Simulation summary

Crystal  Symmetry  System  Method  Remark  Result  expt.
antiperovskite CuCo₃N  -  -  PBEsol  -  formation energy per atom -0.04 eV per atom  -
W₃NbSSe₇  P3m1, #156  -  LDA  -  DOS near E_F (about ±0.4 eV) 0.236 states/eV per atom  -
Pd₃CuSr₂P₄  P4̄m2, #115  -3% biaxial strain in the (001) plane  PBEsol  -  average in-plane stress (σ_xx + σ_yy)/2 (tensile > 0) -3.889 GPa  -
Pd₂Co  C2/m, #12  spins ferromagnetic  AM05  -  DOS near E_F (about ±0.2 eV) 1.027 states/eV per atom; spin polarization near the Fermi level -72.48 %; maximum local spin moment 2.006 μB  -
alpha-quartz GeO2  P3121  -  HSE06  -  volume per atom 14.0 Å3/atom  volume 13.53 Å³/atom (diffraction)
Zn₃HgS₂Te₂  R3m, #160  -  HSE06  -  calculated smallest direct gap 0.171 eV  -
MoHf₂Si₂  C2/m, #12  on the lattice of Hf2FeSi2  PBEsol  -  mean nearest-neighbour distance 2.444 Å; mean distance between the molybdenum site and the 4 closest atoms 2.371 Å  -
Cu₆SrF₈  R3̄, #148  +2.25% biaxial strain in the (0001) plane, other dimensions held  MACE-MPA-0 (machine-learned potential)  -  elastic strain energy 5.048 meV per atom; average in-plane stress (σ_xx + σ_yy)/2 (tensile > 0) 2.595 GPa  -
Ag₅Ge  R32, #155  -  PBEsol  -  mass density 10.15 g/cm3; mean nearest-neighbour distance 2.865 Å; a-axis lattice constant 4.968 Å; c 14.05 Å; mean distance between the silver site and the 12 closest atoms 2.868 Å  -
SiSn  P63mc  -  r2SCAN  -  a-axis lattice constant 4.237 Å; c 6.992 Å; mass density 4.484 g/cm3; mean nearest-neighbour distance 2.600 Å; shortest Si–X distance (X in the first shell) 2.600 Å; longest Si bond length in the first coordination shell 2.615 Å  -
HfCrNaTe₄  Cm, #8  spins ferromagnetic  MN15-L  -  maximum local spin moment 3.681 μB  -
NiV₁₁  Immm, #71  -  r2SCAN  -  mass density 6.615 g/cm3; mean nearest-neighbour distance 2.509 Å; a-axis lattice constant 4.283 Å; length of lattice vector b 5.922 Å; c 12.25 Å; mean distance between the nickel site and the 8 closest atoms 2.577 Å  -
Cu₅Co₉  Amm2, #38  +3.6% biaxial strain in the (001) plane  SevenNet-0 (machine-learned potential)  -  volume per atom 11.5 Å3/atom  -
W₃Si₂  P4/mbm, #127  +2% biaxial strain in the (001) plane  r²SCAN+SOC  -  DOS near E_F (about ±0.2 eV) 0.499 states/eV per atom; elastic strain energy 11.44 meV per atom; average in-plane stress (σ_xx + σ_yy)/2 (tensile > 0) 6.032 GPa  -
C₁₀H₁₀O₄S₂  P1̄, #2  at 2 GPa  HSE06+D3  -  longest H bond length in the first coordination shell 1.092 Å; (V − V_0)/V_0 -10.15 %  -
ZnHg₅STe₅  P3m1, #156  -  LDA  -  formation energy per atom -0.18 eV per atom  -
Zn₈S₅Se₂Te  P3m1, #156  +0.75% biaxial strain in the (0001) plane  HSE06  -  photon energy at which the absorption coefficient reaches 10 μm⁻¹ 3.880 eV; reflectance at 589 nm 18.77 %; refractive index n (λ = 589 nm) 2.529; extinction coefficient k at 589 nm 0.010; refractive index n (λ = 193 nm) 3.063; extinction coefficient k at 193 nm 1.905  -
C₁₂H₁₂Br₂Cl₂AuN₂  P1̄, #2  +1.2% uniaxial strain along [100]  rVV10  -  volume per atom 12.3 Å3/atom  -
Nb₂Y₂CSi₂  C2/m, #12  -  r2SCAN  -  formation energy per atom -0.69 eV per atom  -
Al₂In₃N₃P₂  Cm, #8  -  r2SCAN  -  volume per atom 16.7 Å3/atom  -
C₁₄H₄Se₁₂  P1̄, #2  -  HSE06+D3(BJ)  -  calculated electronic band gap 1.65 eV  -
K2IrCl2Br4  I4/mmm  -  PBEsol  -  formation energy per atom -1.12 eV per atom  -
WLa₄As₂Te  P2/m, #10  -  HSE06  doubtful: the run may have ended in a false, metastable or unconverged electronic or spin state  lowest ω_opt(Γ) (< 0 if imaginary) -191.1 cm⁻¹  -
CuCa₂SrSi₂O₈  P3̄m1, #164  -  BLYP  -  calculated electronic band gap 0.00 eV  -